DFT results

We ran DFT-r2SCAN on the (10-12) surface of Hf3SnN2 (P63/mmc) and found that its specific surface energy is 1.58 J/m².
When InMg<sub>2</sub>N<sub>4</sub>Sb (Pmn2<sub>1</sub>) is calculated with DFT-r2SCAN, the theoretical density is 5.09 g/cm³, the formation energy ΔE<sub>cp</sub> relative to the most competing phases is 7 meV per atom and the crystal binding energy relative to isolated atoms is 3.89 eV per atom.
When Sr<sub>2</sub>GeO<sub>4</sub> (strontium orthogermanate) (Pna2<sub>1</sub>) (pH: 7) is calculated with a Pourbaix diagram (r2SCAN, with tabulated energies of ions and oxides), the Pourbaix decomposition energy at pH 7 and 1.23 V is 0.31 eV per atom, the dissolved plus gaseous atom fraction on an O- and H-free basis (pH = 7, E = 1.23 V) is 100 % and the PBR based on oxygen-containing solid products (pH 7, 1.23 V) is 0.0.
We ran DFT-r2SCAN on Y5S2 (C2/c) and found that its maximum local magnetic moment is 0.29 μ_B, its magnetization is 0.00 T, its abs(P(E<sub>F</sub>)) is 0.00 % and its E(lowest non-FM order) − E(FM) is -11 meV per magnetic atom.
We ran DFT-HSE06 on cubic strontium tin oxide (Pm-3m) and found that its theoretical VBM–CBM gap is 3.14 eV. Experimentally, SrSnO3 (Pnma) has a band gap of 3.9 eV (powder, 295 K, UV-Vis-NIR reflectance).
When As<sub>5</sub>Cd<sub>7</sub>P<sub>12</sub>Si<sub>8</sub> (P1) (spin-restricted) is calculated with r2SCANh, the theoretical VBM–CBM gap is 0.00 eV.
When MgHgCd2S4 (I-42m) is calculated with an optimally tuned hybrid with spin-orbit coupling, the theoretical VBM–CBM gap is 2.82 eV.
We ran DFT-r2SCAN on LiSc<sub>4</sub>Se<sub>5</sub> (I4/m) and found that its bulk elastic modulus is 76 GPa.
We ran r2SCAN+rVV10 on LiOsSc<sub>2</sub> (Fm-3m) and found that its bulk elastic modulus is 105 GPa.
When Ca3Ir4Si4 (I-43m) is calculated with DFT-r2SCAN, the particle elongation (Gibbs–Wulff construction) is 1, the particle flatness (Wulff model) is 1, the relative area of the most exposed facet family in the Wulff construction is 34 %, the mean surface energy of the equilibrium morphology is 1.56 J/m², the nanoparticle formation energy (size 5 nm) is -0.748 eV per atom and the sphericity of the Wulff shape is 0.98.
We ran DFT-r2SCAN on Ba<sub>2</sub>Mg<sub>7</sub> (R-3m) and found that its ΔH<sub>f</sub> is -0.07 eV per atom.
When glaserite-type O<sub>8</sub>Rb<sub>3</sub>V<sub>2</sub>Y is calculated with DFT-r2SCAN, the magnetic moment per atom is 0.00 μB per atom.
We ran DFT-HSE06 on Br<sub>2</sub>ClCr (C2/m) and found that its theoretical minimum direct band gap is 3.08 eV.
We ran r2SCAN+U on MgO<sub>3</sub>V (Cmcm) (element: O, face: (0 1 0)) and found that its energy to create one oxygen vacancy on a crystal facet is 4.48 eV.
We ran DFT-r2SCAN on Ru3Rh2 (P21/m) and found that its bulk elastic modulus is 310 GPa.
When CsMo<sub>6</sub>Te<sub>7</sub> (R-3) is calculated with r2SCAN+rVV10, the magnetic moment per atom is 0.00 μB per atom.
When the (111) face of Co (cobalt metal) (Fm-3m) is calculated with RPBE, the RPBE ΔE<sub>ads</sub>(*O) is 0.025 eV.
We ran DFT-HSE06 on monoclinic indium orthotantalate and found that its ε(0) is 16.9.
We ran DFT-r2SCAN on CaNi2Al (P63/mmc) and found that its v<sub>F</sub> (rms) is 5.97 10⁵ m/s, its plasma frequency ω<sub>p</sub> along a is 6.32 eV, its plasma frequency along the b axis is 6.32 eV and its ω<sub>p</sub>,c is 3.26 eV.
When fcc nickel is calculated with DFT-PBEsol, the average volume per atom is 10.4 Å^3/atom. Experiment gives it a volume of 10.94 Å³/atom (diffraction).
We ran DFT-HSE06 on Be<sub>2</sub>CaN<sub>2</sub> (I4/mcm) and found that its hole Fermi surface complexity factor (HSE06) is 2.8, its hole mass m<sub>h</sub> along the lowest-mass direction with the HSE06 hybrid functional is 1.80 mₑ, its largest principal hole effective mass (HSE06) is 5.04 mₑ, its minimum vertical separation between the two highest valence bands near the VBM (HSE06) is 0.28 eV, its assured HSE06 complexity factor for holes is 2.4 and its assured m*<sub>DOS</sub>,h (HSE06) is 2.92 mₑ.
When CTa<sub>3</sub> (C2/m) is calculated with DFT-r2SCAN, the shear modulus of elasticity is 104 GPa and the modulus of elasticity in tension is 273 GPa.
We ran DFT-PBEsol on CaHf<sub>15</sub>Si<sub>16</sub> (Cm) and found that its shear modulus of elasticity is 94 GPa and its modulus of elasticity in tension is 233 GPa.
When InMoO4 (Cmmm) is calculated with DFT-r2SCAN (remark: the magnetic order is undecided), the maximum local magnetic moment is 0.53 μ_B, the magnetization is 0.16 T and the E(lowest non-FM order) − E(FM) is 1 meV per magnetic atom.